Computed values

Crystal	Space group	Case	Method	Remark	Result	lab value
TiTa2NbN4	I-4m2	-	r2SCAN meta-GGA	-	ΔE$_f$ -1.3 eV per atom	-
LaRh$_3$B$_2$	P6/mmm, #191	-	r2SCAN meta-GGA	-	V/N 14 Å^3/atom	volume = 13.63 Å³/atom (diffraction)
ScAl$_2$N$_3$	I-4m2, #119	-	DFT (PBEsol)	doubtful	m$_h$* (harmonic average over directions) 1.758 m_e	-
Al2GaP2As	I-4m2	-	DFT (PBE)	-	calculated minimum direct energy gap 1.715 eV	-
C15 CaPt2	Fd-3m	-	SevenNet-0 (machine-learned potential)	-	ΔE$_f$ -0.9 eV per atom	-
fcc Ca	Fm-3m	-	DFT (PBEsol)	-	average DOS within approximately ±0.4 eV of the Fermi level 1.169 states/eV per atom; Hill shear modulus 8.32 GPa; aggregate Young's modulus Y (VRH) 21.63 GPa; elastic stiffness constant C$_{11}$ 22.96 GPa; elastic stiffness constant C$_{12}$ 15.51 GPa; elastic stiffness constant C$_{44}$ 14.13 GPa	shear modulus = 7.9 GPa, Young's modulus = 20 GPa (fcc), C11 = 27.8 GPa (inelastic neutron scattering), C12 = 18 GPa, C44 = 16.3 GPa (inelastic neutron scattering)
delafossite CuGaO2	R-3m	+3.6% uniaxial strain along [0001]	HSEsol	-	calculated minimum direct energy gap 3.421 eV	unstrained CuGaO2 (Pna21): band gap = 1.47 eV (powder, diffuse reflectance absorption edge)
rock-salt strontium monosulfide	-	+1.2% equibiaxial strain in (001)	DFT-LDA	doubtful	average electron effective mass 0.40 m_e	-
hcp yttrium	-	under biaxial strain of +1.5% in the (0001) plane, other dimensions fixed	AM05	-	average DOS within approximately ±0.2 eV of the Fermi level 1.925 states/eV per atom; mean magnitude of the group velocity on the Fermi surface 2.683 10⁵ m/s; strain energy 4.155 meV/atom; mean in-plane stress σ$_∥$ (positive = tensile) 1.467 GPa	-
sinoite (disilicon dinitride oxide)	-	-	DFT (PBEsol)	-	average electron effective mass 0.46 m_e	-
MgZnO$_2$	P3m1, #156	[0001] axis strained uniaxially by +4.5%	r2SCAN meta-GGA	doubtful	m$_h$* (harmonic average over directions) 0.881 m_e	-
In$_3$NP$_2$	P3m1, #156	-	DFT (PBEsol)	-	calculated density 5.312 g/cc; average nearest-neighbor distance 2.353 angstrom; length of lattice vector a 3.942 angstrom; c 9.767 angstrom; average distance from the In site to its first coordination shell 2.410 angstrom	-
trilithium antimonide	Fm-3m, #225	-	PBE0@PBE	-	calculated minimum direct energy gap 3.662 eV	Li3Sb (Fm-3m): smallest direct gap = 3.1 eV (film, optical)
TaMo$_3$N$_4$	P-6m2, #187	-	DFT (PBEsol)	-	intrinsic resistivity at 300 K 33 μΩ-cm	-
Ruddlesden-Popper Ba2SnO4	I4/mmm	+1.6% uniaxial strain along [001]	DFT (PBEsol)	-	strain energy 1.891 meV/atom; uniaxial normal stress (compression negative) 2.414 GPa	-
AlBP2	P-4m2	-1.5% biaxial strain in the (110) plane	DFT (PBEsol)	without LO-TO splitting	top zone-centre optical mode 676 1/cm	-
Co$_2$ZrSi$_2$	I4/mmm, #139	at 20 GPa	r2SCAN+rVV10	-	calculated band-gap energy 0.0 eV	-
Na$_4$ClF$_3$	Pm-3m, #221	-	PBE+D3(BJ)	doubtful: the cell and its end members may not have kept one structure	mixing energy relative to NaCl and NaF in the Fm-3m structure 122.3 meV/atom	-
zinc silicon nitride	R-3m, #166	+2% equibiaxial strain in (11-20)	DFT-LDA	-	calculated band-gap energy 1.9 eV	-
B2 VRu	Pm-3m, #221	[001]–[110] shear strain: +1.8%	DFT (PBE)	-	average DOS within approximately ±0.2 eV of the Fermi level 1.643 states/eV per atom; mean magnitude of the group velocity on the Fermi surface 2.937 10⁵ m/s; strain energy 1.485 meV/atom; τ 1.929 GPa	-
NbMo	Cmme, #67	-	vdW-DF	-	calculated band-gap energy 0.0 eV	-
antifluorite dimagnesium silicide	-	[111] axis strained uniaxially by +2%	HSEsol	-	calculated band-gap energy 0.5 eV	unstrained Mg2Si (antifluorite, Fm-3m): band gap = 0.77 eV (0 K, indirect)
HfNbB$_2$	R-3m, #166	-	r2SCAN meta-GGA	-	average DOS within approximately ±0.2 eV of the Fermi level 0.354 states/eV per atom; mean magnitude of the group velocity on the Fermi surface 6.874 10⁵ m/s; Hill shear modulus 124.2 GPa; aggregate Young's modulus Y (VRH) 310.2 GPa; elastic stiffness constant C$_{11}$ 358.8 GPa; elastic stiffness constant C$_{12}$ 116.2 GPa	-
Hf2ZrTiN4	I-4m2	-	SevenNet-l3i5 (machine-learned potential)	-	bulk modulus K 261 GPa	-